{"formula": "alpha-MoO3", "sg": "Pnma", "experimental value": "formation enthalpy -745 kJ/mol (orthorhombic, 298 K)", "xc": "r2SCAN+U", "E_form [eV/atom]": -1.87}
{"formula": "CuZr3O", "sg": "Cmcm, orthorhombic", "xc": "r2SCAN+rVV10", "E_form [eV/atom]": -1.30}
{"formula": "ZrPbO4", "sg": "Cmmm, orthorhombic", "xc": "r2SCAN+rVV10", "E_form [eV/atom]": -2.37}
{"formula": "ZrGeSi", "sg": "Cmcm, orthorhombic", "xc": "DFT-r2SCAN", "E_form [eV/atom]": -0.63}
{"formula": "Y2ZrPd3Al3", "sg": "Amm2", "xc": "r2SCAN+rVV10", "E_form [eV/atom]": -0.84}
{"formula": "ordered Ge0.5Si0.5O2", "sg": "I-4, tetragonal", "xc": "DFT-r2SCAN", "E_form [eV/atom]": -2.36}
{"formula": "CaCu5-type Ni5Yb", "experimental value": "formation enthalpy -125.4 kJ/mol", "xc": "DFT-r2SCAN", "E_form [eV/atom]": -0.20}
{"formula": "TlPd5S", "sg": "P4/mmm, tetragonal", "xc": "DFT-r2SCAN", "E_form [eV/atom]": -0.27}
{"formula": "InAgSiSe4", "sg": "I-4, tetragonal", "xc": "DFT-r2SCAN", "E_form [eV/atom]": -0.53}
{"formula": "Cu3Al20S32", "sg": "P-43m", "case": "no spin", "xc": "DFT-r2SCAN", "E_form [eV/atom]": -1.17}
{"formula": "CsBiS2", "sg": "R-3m", "xc": "r2SCAN+rVV10", "E_form [eV/atom]": -0.94}
{"formula": "Bi4Sb2Se3", "sg": "P-3m1, trigonal", "xc": "rev-vdW-DF2", "E_form [eV/atom]": -0.16}
{"formula": "Nb2Ta2BaO6", "sg": "P4/mmm, tetragonal", "xc": "DFT-r2SCAN", "E_form [eV/atom]": -2.68}
{"formula": "Y2SiTe", "sg": "I41/amd, tetragonal", "xc": "r2SCAN+rVV10", "E_form [eV/atom]": -1.26}
{"formula": "MgSbS2Cl", "sg": "C2/m, monoclinic", "xc": "r2SCAN+rVV10", "E_form [eV/atom]": -1.18}
{"formula": "ZnCa2N", "sg": "Cmcm, orthorhombic", "xc": "DFT-r2SCAN", "E_form [eV/atom]": -0.67}